minrecordite (ZnCaC2O6) by DFT (PBEsol) → mean atomic volume 10.7 A^3/atom
Pb3SSe2 in P-3m1 by DFT (PBE) → a-axis lattice constant 4.346 Å, lattice parameter c 10.65 Å, mass per unit volume 7.732 g/cm3, average nearest-neighbour interatomic distance 3.061 Å
ordered Cd0.5Mg0.5Te in P3m1 by DFT (PBEsol) → formation enthalpy -0.60 eV atom⁻¹
half-Heusler NiYbSb, under biaxial strain of -1.2% in the (001) plane by DFT (PBEsol) → mean atomic volume 20.1 A^3/atom; vs observed: unstrained NiYbSb (F-43m): volume 20.23 Å³/atom (diffraction)
NiCoHfSi2 in P4_2/mmc by DFT (PBEsol) → net magnetization 0.07 μB per atom
Mo2SSe3 in Imm2, -1% biaxial strain in the (010) plane by r2SCAN+D3(BJ) → directionally averaged hole effective mass (harmonic mean) 0.923 m_0
Ge2SSe in P1 by DFT (LDA) → directionally averaged hole effective mass (harmonic mean) 0.389 m_0, highest Γ-point phonon frequency of the simulation cell 292.8 1/cm, energy relative to the ordered Pm structure 0.070 meV per atom
SnFe6LiGe3 in R3m, (0001)-plane biaxial strain: -2.4%, cell clamped out of plane by DFT (PBEsol) → average nearest-neighbour interatomic distance 2.410 Å, shortest Fe nearest-neighbour distance 2.390 Å, d_max from Fe to its first coordination shell 3.060 Å
Zr2LaNaO6 in P4/mmm, external pressure of 8 GPa by DFT (r2SCAN) (remark: doubtful) → directionally averaged hole effective mass (harmonic mean) 1.420 m_0
Ni2PtHfSi4 in Pm by DFT (PBEsol) → mean atomic volume 14.3 A^3/atom
ordered FeSe0.75Te0.25, two-dimensional crystal by DFT (PBEsol) (remark: doubtful) → average nearest-neighbour interatomic distance 2.293 Å, out-of-plane distance between the outermost atoms 2.977 Å, a-axis lattice constant 3.654 Å, lattice constant b 7.301 Å, mean Fe-site bond distance (CN = 8) 2.451 Å
CsPt2Se3 in R-3m, on the lattice of CsPt2S3 by HSE06@PBE → calculated lowest direct bandgap 1.572 eV